Simulation summary

When Bi4SeS2 [R-3m] is calculated with r2SCAN+rVV10, the volume is 29.1 Å^3/atom. We ran r2SCAN+rVV10 on rocksalt LaSb and found that its volume is 34.8 Å^3/atom. As measured, LaSb (Fm-3m) has a volume of 34.17 Å³/atom (diffraction). We ran r2SCAN on PrSF [P4/nmm] and found that its volume is 18.5 Å^3/atom. Experiment gives PrSF (P4/nmm) a volume of 18.13 Å³/atom (diffraction). We ran r2SCAN on SnZr$_3$O$_8$ [#121] and found that its volume is 11.4 Å^3/atom. We ran r2SCAN on Pt$_4$Cu$_3$CaO$_{12}$ [#204] and found that its volume is 10.6 Å^3/atom. As measured, it has a volume of 10.50 Å³/atom (diffraction). We ran r2SCAN+U on NiAsO3 [P1] and found that its volume is 12.0 Å^3/atom. When La2NiCoO6 [R-3] is calculated with r2SCAN+U, the volume is 11.4 Å^3/atom. We ran r2SCAN+U on BiMn2O2(PO4) [Pnma] and found that its volume is 13.2 Å^3/atom. When moganite (SiO$_2$) is calculated with r2SCAN, the volume is 12.6 Å^3/atom. As measured, it has a volume of 12.67 Å³/atom (298 K, diffraction). We ran r2SCAN on Sr2SmCu2GaO7 [Ima2] and found that its volume is 13.1 Å^3/atom. We ran r2SCAN on InBaO$_3$ [#221] and found that its volume is 15.1 Å^3/atom. We ran r2SCAN+rVV10 on AgSbS [#62] and found that its volume is 26.6 Å^3/atom. When NbGdNaKO$_5$ [#129] is calculated with r2SCAN, the volume is 14.6 Å^3/atom. When TlCu(SO4)(OH) [P21/m] is calculated with r2SCAN+rVV10, the volume is 12.5 Å^3/atom. As measured, it has a volume of 12.96 Å³/atom (diffraction). We ran r2SCAN on Ag2PO3F [C2/c] and found that its volume is 13.4 Å^3/atom. As measured, it has a volume of 13.63 Å³/atom (293 K, diffraction). When zircon-type VYbO$_4$ is calculated with r2SCAN, the volume is 12.9 Å^3/atom. Experiment gives it a volume of 12.87 Å³/atom (diffraction). We ran r2SCAN+U on manganese cordierite Al$_4$Mn$_2$Si$_5$O$_{18}$ and found that its volume is 13.8 Å^3/atom. In experiments on it, the volume is 13.19 Å³/atom (diffraction). We ran r2SCAN+rVV10 on InSr$_3$P$_3$ [#62] and found that its volume is 27.4 Å^3/atom. Experiment gives InSr3P3 (Pnma) a volume of 27.47 Å³/atom (diffraction). We ran r2SCAN on Ni$_3$CoSi$_8$ [#221] and found that its volume is 12.8 Å^3/atom. We ran r2SCAN+rVV10 on Ga$_3$AsTe$_2$Se [#8] and found that its volume is 27.1 Å^3/atom. We ran r2SCAN+rVV10 on GaIn$_2$As$_3$ [#119] and found that its volume is 26.2 Å^3/atom. When melilite-type ZnSr$_2$Ge$_2$O$_7$ is calculated with r2SCAN, the volume is 14.8 Å^3/atom. When it is measured, the volume is 14.75 Å³/atom (diffraction). When Na$_2$Co(SeO$_4$)$_2$·2H$_2$O [#2] is calculated with r2SCAN+U, the volume is 10.8 Å^3/atom. We ran r2SCAN on Li6TeO6 [R-3] and found that its volume is 9.6 Å^3/atom. Experimentally, it has a volume of 9.69 Å³/atom (diffraction). We ran r2SCAN on Sc$_3$As$_2$S [#71] and found that its volume is 19.6 Å^3/atom. When ZnGdAsO [#129] is calculated with r2SCAN, the volume is 17.6 Å^3/atom. When trigonal SbI$_3$ is calculated with r2SCAN+rVV10, the volume is 41.2 Å^3/atom. Experimentally, it has a volume of 42.20 Å³/atom (diffraction). We ran r2SCAN on Na$_2$S$_4$O$_6$·2H$_2$O [#5] and found that its volume is 13.3 Å^3/atom. When NbAgO$_3$ [#63] is calculated with r2SCAN, the volume is 12.1 Å^3/atom. As measured, NbAgO3 (Pbcm) has a volume of 12.15 Å³/atom (292 K, diffraction). We ran r2SCAN+rVV10 on Bi$_4$SrS$_7$ [#8] and found that its volume is 26.4 Å^3/atom. We ran r2SCAN+rVV10 on Na(H3PO4)(HSO4) [P21] and found that its volume is 10.2 Å^3/atom. We ran r2SCAN on Ni3S2 [R32] and found that its volume is 13.1 Å^3/atom. In the lab, it shows a volume of 13.50 Å³/atom (diffraction).